First-principles data

Calculations on a (10-10) slab of Y₆PdBi₂ in P-62m, hexagonal (14.5 Å film) with HSE06 yield a computed band gap of 0.00 eV.

Calculations on a (100) slab of CaCoSi in P4/nmm, tetragonal (13.5 Å film) with HSE06 yield a computed band gap of 0.00 eV.

With HISS, we obtain for a (110) slab of La₂RhPdGe₄ in Amm2, orthorhombic (7.7 Å film) a computed band gap of 0.00 eV.

Calculations on ZnGa2S2TeSe in P1 with HSE06 yield a computed band gap of 2.47 eV.

Calculations on a (010) slab of PbCd₃S₄ in Cm, monoclinic (4.2 Å film) with HISS+SOC yield a computed band gap of 3.38 eV.

Calculations on ScRu₄Sn₆ in I-42m, tetragonal with LDA yield a computed band gap of 0.00 eV.

With LDA, we obtain for wurtzite-stannite Ag₂HgSnSe₄ a computed band gap of 0.00 eV.

Calculations on In3Al4P2As5 in Cm with LDA yield a computed band gap of 0.92 eV.

With HSE06, we obtain for CaLa₂Pt₂PdSn₃ in Amm2, orthorhombic a computed band gap of 0.00 eV.

Calculations on 1T'-TaTe2 in C2/m with LDA yield a computed band gap of 0.00 eV. Measurements on TaTe2 (C2/m) find a band gap of 0 eV (metallic, no gap).

Calculations on a (11-20) slab of Mg₅Zn in P-6m2, hexagonal (9.4 Å film) with PBEsol yield a computed band gap of 0.00 eV.

With MS1, we obtain for a (100) slab of RbNaZnS₂ in C2/c, monoclinic (10.1 Å film) a computed band gap of 2.10 eV.